Computed values

Na3As-type Rb3Sb, uniaxial [1-100] strain of -1.5% by revPBE+D3 → wavenumber of the lowest-lying optical phonon at the Brillouin zone centre (negative if imaginary) 31.53 cm-1
Lu2InGaO6 (space group P-3m1) by SevenNet-l3i5 (machine-learned potential) (remark: without LO-TO splitting) → highest phonon wavenumber at q = 0 (without LO–TO splitting) 615 cm-1
TaW2MoP4 (tantalum tungsten molybdenum phosphide) (space group Amm2) by DFT-PBEsol → E_f -0.69 eV/atom
Sc2InAlN4 (scandium indium aluminum nitride) (space group R-3m), biaxial ε∥ = +1.2%, (0001) plane by DFT-PBE → electron effective mass m* 0.52 m0
1T-TiTe2 (space group P-3m1) by PBE+D3(BJ) → ab-plane ρ × λ 16.06 10⁻¹⁶ Ω m², bulk resistivity × MFP, c direction 47.46 10⁻¹⁶ Ω m², Hill-averaged Poisson ratio 0.230, longitudinal sound velocity vl (polycrystalline) 3.437 km/s, aggregate shear-wave velocity VS 2.036 km/s, Debye characteristic temperature from elastic data 229.2 K
MoCrSi2 (molybdenum chromium silicide) (space group P2_1) by vdW-DF → density of states within about 0.2 eV of the Fermi energy 0.958 states/eV per atom
HfTiC2 (hafnium titanium carbide) (space group P-6m2) by DFT-PBE → density of states within about 0.2 eV of the Fermi energy 0.144 states/eV per atom
AgO (silver oxide) (space group P4_2/mmc), (001) biaxial strain, ε∥ = +1.6%, ε⊥ = 0 by DFT-r2SCAN → density of states within about 0.2 eV of the Fermi energy 0.433 states/eV per atom, mean Fermi speed 3.611 10⁵ m/s, energy relative to the unstrained structure 4.558 meV atom⁻¹, mean in-plane stress (negative in compression) 3.382 GPa
MoSeTe (space group P-6m2), P-6m2 order with 7% unlike pairs by PET-OMat-S+D3(BJ) (machine-learned potential) → volume per atom 21.8 Å³/atom
rock salt TaC (space group Fm-3m), biaxial ε∥ = +0.75%, (110) plane by DFT-PBE → calculated bandgap 0.00 eV
BiSbSe3 (space group Cm) by r²SCAN+rVV10 → electron effective mass m* 0.13 m0
δ-TaNi3, [001] axis strained by +1.5%, remaining dimensions unchanged by SevenNet-0 (machine-learned potential) → energy relative to the unstrained structure 2.603 meV atom⁻¹, axial stress under uniaxial loading (tensile positive) 4.429 GPa
chalcopyrite CuInSe2 (space group I-42d) by DFT-PBEsol (remark: without LO-TO splitting) → highest phonon wavenumber at q = 0 (without LO–TO splitting) 211 cm-1; vs experimental value: highest zone-centre phonon 212 cm⁻¹ (unpolarised far-infrared reflectivity)
cubic perovskite KNiF3, uniaxial [110] strain of -1.2% by PBE+U (remark: doubtful) → electron effective mass m* 2.32 m0
Hg7ZnSe3Te5 (space group R3m) by DFT-r2SCAN → volume per atom 32.4 Å³/atom
Nb3Te4 (niobium telluride) (space group P6_3/m) by DFT-r2SCAN → a 10.80 Å, unit-cell edge length c 3.662 Å, density 7.085 g/cm^3, average nearest-neighbor distance 2.804 Å, shortest Nb–neighbor distance in the first coordination shell 2.785 Å, maximum distance from Nb to its first-shell neighbors 3.026 Å; vs experimental value: a = 10.671, c = 3.647 Å (X-ray powder diffraction)
ScNbO4 (scandium niobium oxide) (space group Cmmm) by WC → calculated bandgap 2.13 eV; vs experimental value: ScNbO4 (monoclinic wolframite-type, P2/c): band gap 4.8 eV (powder, UV-vis diffuse reflectance)
Ba3MnTa2O9 (space group P-3m1) by DFT-r2SCAN → largest single-site spin moment (m_max) 4.520 μ_B
high-temperature clinoenstatite (MgSiO3) by rigid-ion Morse (force field) → volume per atom 11.0 Å³/atom; vs experimental value: MgSiO3 (Pbca): volume 10.40 Å³/atom (diffraction)
Mg2CdZn3O6 (space group P3m1) by PBE+U (remark: doubtful) → directionally averaged hole effective mass (harmonic mean) 1.333 m0
VWS2Se2 (space group P-6m2) by DFT-PBE → net magnetization 0.15 Bohr magnetons per atom
intermetallic Cr3Co3Ir2 (space group P-6m2) by SevenNet-l3i5 (machine-learned potential) → volume per atom 12.1 Å³/atom
AgAs (space group P63/mmc) by DFT-PBEsol → wavenumber of the lowest-lying optical phonon at the Brillouin zone centre (negative if imaginary) 84.20 cm-1
AgAlTe2 (silver aluminum telluride) (space group Pm), uniaxial [100] strain of +3% by DFT-PBEsol → maximum distance from Te to its first-shell neighbors 2.855 Å, mean transverse strain ε_trans -1.168 %